{"formula": "Au₅Sn", "sg": "R32, rhombohedral", "case": "In_Sn defect, 1/4 substitution", "xc": "MACE-MPA-0 (machine-learned potential)", "substitutional energy [eV]": -0.31}
{"formula": "In2GaAlN4", "sg": "Pm", "case": "neutral In-on-Ga antisite, 32-atom cell", "xc": "HSE06@PBE", "computed largest energy gap near the Fermi level [eV]": 1.946, "computed HOMO-LUMO energy gap ΔE_HL [eV]": 1.946}
{"formula": "fcc cobalt", "lab value": "Co (cubic close-packed (fcc), nanocrystalline, Fm-3m): ordered moment 1.8 μB (film, 21.6 nm, for Co, 300 K, SQUID magnetometry)", "xc": "DFT-r2SCAN", "density of states within about 0.4 eV of the Fermi energy [states/eV per atom]": 0.744, "spin polarization around the Fermi energy [%]": -67.48, "largest local magnetic moment (spin contribution) [μ_B]": 1.918}
{"formula": "Sc₃Al₂N₅", "sg": "I4/mmm, tetragonal", "xc": "PET-MAD-S 1.6+D3(BJ) (machine-learned potential)", "V/N [Å³ per atom]": 10.1}
{"formula": "Sc₂In₂AlN₅(100)", "sg": "C2/m, monoclinic", "case": "9.1 Å thick layer", "xc": "DFT-r2SCAN", "average nearest-neighbor distance [Å]": 2.116, "slab thickness d between the centres of the outermost atoms [Å]": 8.184, "shortest interatomic distance [Å]": 1.871}
{"formula": "HfTi₃Si₄", "sg": "Pm, monoclinic", "xc": "DFT-r2SCAN", "density of states within about 0.4 eV of the Fermi energy [states/eV per atom]": 0.352}
{"formula": "Al₅GaSe₃S₃", "case": "two-dimensional crystal", "xc": "DFT-PBE", "remark": "doubtful", "direction-averaged hole mass m_h (harmonic mean) [m_0]": 2.992}
{"formula": "HfZrN₂", "sg": "P4/mmm, tetragonal", "xc": "PET-OMat-S (machine-learned potential)", "arithmetic mean of the Voigt and Reuss shear moduli [GPa]": 131.6, "Young's modulus E in the Hill approximation [GPa]": 335.3, "formation energy referenced to the Fm3̄m phases of ZrN and HfN [meV/atom]": 1.503, "Hill-averaged Poisson ratio": 0.274, "isotropic aggregate V_P [km/s]": 6.374, "isotropic aggregate V_S [km/s]": 3.558}
{"formula": "C11b FeAl₂", "case": "Sn_Al defect, 1/18 substitution", "xc": "DFT-PBEsol", "substitutional energy [eV]": 1.50}
{"formula": "Ba2FeNbO6", "sg": "P4/mmm", "case": "N substituting for O (next to 2 Nb), 16.7% N", "xc": "DFT-r2SCAN", "density of states within about 0.4 eV of the Fermi energy [states/eV per atom]": 0.218, "spin polarization around the Fermi energy [%]": 31.23, "total spin moment per cell [μ_B]": 4.07, "largest local magnetic moment (spin contribution) [μ_B]": 3.574}
{"formula": "SnGe₄SeTe₄", "sg": "Cm, monoclinic", "case": "Va_Te⁰ defect (site 1 of 4), 30 atoms/cell", "xc": "rev-vdW-DF2", "mean radial shift ⟨Δr⟩ of the defect's first neighbours (negative if inward) [Å]": -0.188, "largest host-atom relaxation distance [Å]": 0.463}
{"formula": "Al₃PAs₂", "sg": "P3m1, trigonal", "xc": "PET-OMAD-S+D3(BJ) (machine-learned potential)", "V/N [Å³ per atom]": 21.4}
{"formula": "IrGe", "case": "(001)-oriented film, ≈9 Å thick, Ge → Si substitution at the outermost Ge sites", "xc": "DFT-PBEsol", "average nearest-neighbor distance [Å]": 2.411, "out-of-plane distance between the outermost atoms [Å]": 7.532, "substituent–host NN distance in the slab [Å]": 2.319}
{"formula": "TiGaSb(100)", "sg": "Fdd2, orthorhombic", "case": "3.9 Å thick layer", "xc": "rev-vdW-DF2", "density of states within about 0.2 eV of the Fermi energy [states/eV per atom]": 0.657}
{"formula": "MgHg₃Zn₄S₈", "sg": "R3m, rhombohedral", "xc": "PET-OMAD-S (machine-learned potential)", "bulk modulus B [GPa]": 65}
{"formula": "FeTi₂S₄", "sg": "C2/m, monoclinic", "xc": "DFT-PBEsol", "V/N [Å³ per atom]": 14.7}
{"formula": "vacancy-ordered double perovskite Cs2MoCl6", "sg": "Fm-3m", "xc": "DFT-r2SCAN", "remark": "doubtful", "density of states within about 0.4 eV of the Fermi energy [states/eV per atom]": 0.416, "spin polarization around the Fermi energy [%]": 100}
{"formula": "Ni", "sg": "Fm-3m", "lab value": "longitudinal speed of sound 5.79 km/s (polycrystal), transverse speed of sound 3 km/s (approximate), Debye temperature 450 K (face-centered cubic, calorimetric, low-temperature specific heat)", "xc": "EAM (force field)", "isotropic aggregate V_P [km/s]": 5.726, "isotropic aggregate V_S [km/s]": 3.064, "Debye temperature Θ_D from the average sound velocity [K]": 459.5}
{"formula": "AgGaNBr", "sg": "R3m, rhombohedral", "case": "Ge_Ga defect, 1/7 substitution", "xc": "DFT-PBE", "remark": "doubtful: it includes the strain energy of another functional's geometry", "substitutional energy [eV]": 1.39}
{"formula": "ScInO₃(112̄0)", "sg": "R3c, rhombohedral", "case": "5.4 Å thick layer", "xc": "DFT-PBEsol", "surface energy σ [J/m^2]": 1.38}
{"formula": "zinc-blende ScN", "sg": "F-43m", "case": "(110) surface, 8.6 Å film", "xc": "DFT-PBE", "conduction band minimum below the vacuum level [eV]": 2.16}
{"formula": "FeCo₄(001)", "sg": "Immm, orthorhombic", "case": "18.9 Å thick layer", "xc": "DFT-PBE", "average nearest-neighbor distance [Å]": 2.449, "slab thickness d between the centres of the outermost atoms [Å]": 17.39, "shortest interatomic distance [Å]": 2.390}
{"formula": "fcc iridium", "sg": "Fm3̄m, cubic", "xc": "revPBE", "density of states within about 0.2 eV of the Fermi energy [states/eV per atom]": 0.965, "Fermi velocity averaged over the Fermi surface [10⁵ m/s]": 7.565}
{"formula": "Ga₃PAs₂", "sg": "P3m1, trigonal", "case": "(0001) biaxial strain ε = +0.5% (a {111} plane of the underlying cubic structure)", "xc": "HSEsol", "computed largest energy gap near the Fermi level [eV]": 1.310, "computed HOMO-LUMO energy gap ΔE_HL [eV]": 1.310}